Simulation summary

compound & symmetry & method & bulk modulus B$_{0}$ [GPa] & measured \\
\hline
Ca3PtO6 & R-3 & DFT (r2SCAN) & 112 & - \\
AuGaHf$_{3}$ & No. 31 & DFT (r2SCAN) & 139 & - \\
P$_{3}$Pd$_{4}$Zr$_{3}$ & No. 62 & DFT (r2SCAN) & 179 & - \\
La$_{2}$O$_{4}$Sr & No. 62 & DFT (r2SCAN) & 86 & - \\
Ba$_{3}$HfO$_{5}$ & No. 130 & DFT (r2SCAN) & 36 & - \\
Y8Ru3Pt21 & Fm-3m & DFT (r2SCAN) & 180 & - \\
La$_{2}$Lu$_{3}$MoSb$_{2}$Y & No. 38 & DFT (r2SCAN) & 61 & - \\
Al$_{2}$Cu$_{2}$O$_{5}$Se$_{2}$Sr$_{3}$ & No. 139 & DFT (r2SCAN) & 107 & - \\
CuPdVO6 & P42nm & DFT (r2SCAN) & 210 & - \\
AsHf$_{3}$N$_{3}$ & No. 160 & DFT (r2SCAN) & 184 & - \\
AuC$_{2}$Nb$_{2}$STa & No. 156 & DFT (r2SCAN) & 175 & - \\
Mo5Os4Ir15 & P-3m1 & DFT (r2SCAN) & 376 & - \\
Au$_{3}$Hf$_{4}$K$_{5}$O$_{12}$ & No. 12 & DFT (r2SCAN) & 92 & - \\
In3Al3SiS8 & P222 & DFT (PBEsol) & 31 & - \\
B-phase vanadium dioxide & - & DFT (r2SCAN) & 171 & VO2 (C2/m): bulk modulus 129.1 GPa (nanostructure, X-ray diffraction in a diamond anvil cell) \\
CaY2O4 & Cmcm & DFT (PBEsol) & 128 & - \\
Te$_{8}$V$_{9}$ & No. 1 & r2SCAN+rVV10 & 50 & - \\
ScGe (scandium monogermanide) & No. 194 & DFT (PBEsol) & 85 & - \\
Ba$_{8}$O$_{24}$Ru$_{7}$ & No. 164 & DFT (r2SCAN) & 111 & - \\
BiMg$_{2}$Mo$_{6}$O$_{24}$Sc & No. 7 & DFT (r2SCAN) & 22 & - \\
GdAg₇ZnSn₃Te₄Se₈ & P1, No. 1 & r2SCAN+rVV10 & 34 & - \\
ORbTe$_{2}$Zr$_{2}$ & No. 123 & r2SCAN+rVV10 & 50 & - \\
As$_{2}$Be$_{2}$Ca$_{2}$S & No. 166 & r2SCAN+rVV10 & 72 & - \\
AlPt$_{5}$Si$_{7}$Zn$_{2}$ & No. 160 & DFT (r2SCAN) & 156 & - \\
Ag$_{3}$Po$_{2}$ & No. 11 & DFT (r2SCAN) & 31 & - \\
Pt4Cu3Ga & I4/mmm & DFT (r2SCAN) & 215 & - \\
BC$_{3}$CrTi$_{2}$V & No. 63 & DFT (r2SCAN) & 265 & - \\
Fe2Co9Ru & P-3m1 & DFT (r2SCAN) & 207 & - \\
S$_{5}$Se$_{2}$Y$_{5}$ & No. 12 & DFT (PBEsol) & 80 & - \\
AlLa$_{2}$Mn$_{2}$Na$_{2}$O$_{10}$ & No. 139 & DFT (r2SCAN) & 143 & - \\
Be$_{2}$P$_{4}$SiSn & No. 82 & DFT (r2SCAN) & 88 & - \\
Al$_{2}$Ga$_{2}$MnRe$_{3}$Si$_{4}$ & No. 99 & DFT (r2SCAN) & 211 & - \\